DFT results

BaCuNiF6 (space group C2) | DFT (r2SCAN) | magnetic moment per atom 0.33 μ_B/atom
CuCd<sub>6</sub> (space group R-3) | DFT (r2SCAN) | DOS near E<sub>F</sub> (about ±0.2 eV) 0.261 states/eV per atom
MnReB8 (space group P2/m) | DFT (r2SCAN) | K<sub>0</sub> 288 GPa
TaS<sub>2</sub> (space group R-3m) | r2SCAN+D3(BJ) | DOS near E<sub>F</sub> (about ±0.2 eV) 0.503 states/eV per atom | average band velocity magnitude at E<sub>F</sub> 5.319 10⁵ m/s
Hf<sub>2</sub>BiKO<sub>6</sub> (space group Amm2) | r2SCAN+rVV10 | hole effective mass (harmonic mean over directions) 1.743 m_e
FeSi-type CrSi, -1.5% [110] uniaxial strain | DFT-PBEsol | atomic volume 11.7 A^3/atom; vs experiment: unstrained CrSi (P213): volume 12.33 Å³/atom (diffraction)
TaMoTiO<sub>6</sub> (space group P-31c) | DFT-PBEsol | highest spin magnetic moment among all atomic sites 2.090 μ_B
La2AlO2 (space group I4/mmm) | hybrid DFT (HSE06) (remark: without LO-TO splitting) | ω<sub>max</sub>(Γ) 447 cm-1
AlCsTe<sub>2</sub> (space group Immm), at a pressure of 8 GPa | MS1 | theoretical direct gap E<sub>g</sub>,dir 1.871 eV
LaAg2GeSb (space group P4/nmm) | DFT (r2SCAN) | formation energy from the elements -0.52 eV per atom
Al<sub>4</sub>Cd<sub>4</sub>CaSrN<sub>8</sub> (space group P1) | SevenNet-0 (machine-learned potential) (remark: without LO-TO splitting) | ω<sub>max</sub>(Γ) 659 cm-1
ZnIr<sub>2</sub>Hf<sub>2</sub> (space group P4/mbm) | PET-OMat-S (machine-learned potential) | formation energy from the elements -0.67 eV per atom
CrPdSe<sub>4</sub> (space group P2/m), spin-paired calculation | rev-vdW-DF2 | DOS near E<sub>F</sub> (about ±0.4 eV) 0.878 states/eV per atom | energy difference ΔE relative to the ferromagnetically initialised solution 568.8 meV per Cr atom
KLaSn2O6 (space group I-42m), +1% biaxial strain in the (001) plane | DFT (r2SCAN) | relative change in the (001) interplanar spacing -0.695 %
Cs2PbF2Cl4 (space group I4/mmm) | hybrid DFT (HSE06) | theoretical energy band gap 3.33 eV
NiPtTi<sub>2</sub>Si<sub>2</sub> (space group R3m), +2.4% [11-20] uniaxial strain | LAK | atomic volume 16.1 A^3/atom
TaC (space group P6<sub>3</sub>mc), lattice parameters set to TaN values | DFT (r2SCAN) | mean nearest-neighbour distance 2.041 Å | mean C-site bond distance (CN = 4) 2.058 Å
Sn3Cd3Se5Te (space group P4mm) | DFT (r2SCAN) | ρ 6.417 g/cm3 | mean nearest-neighbour distance 2.848 Å | unit-cell parameter a 4.192 Å | unit-cell edge length c 17.91 Å | mean Cd-site bond distance (CN = 6) 2.954 Å
SnPt<sub>4</sub>U (space group F-43m) | optB88-vdW | atomic volume 18.8 A^3/atom
Pb<sub>5</sub>Au<sub>2</sub> (space group R-3m), at a pressure of 1 GPa | DFT-PBEsol | DOS near E<sub>F</sub> (about ±0.2 eV) 0.513 states/eV per atom
CuAgSr<sub>2</sub>S<sub>2</sub>F<sub>2</sub> (space group P-4m2) | DFT-PBEsol | electron effective mass 0.32 m_e
Bi<sub>2</sub>RuNaO<sub>6</sub> (space group R3) | DFT-PBEsol | atomic volume 13.5 A^3/atom
Pb<sub>5</sub>CdS<sub>2</sub>Se<sub>4</sub> (space group P1), lattice parameters set to CdHg<sub>5</sub>S<sub>2</sub>Se<sub>4</sub> values | DFT (r2SCAN) | mean nearest-neighbour distance 2.730 Å | mean Pb-site bond distance (CN = 4) 2.911 Å
PdAu<sub>3</sub> (space group I4/mmm), lattice parameters set to Au<sub>3</sub>Cu values | hybrid DFT (HSE06) | theoretical energy band gap 0.00 eV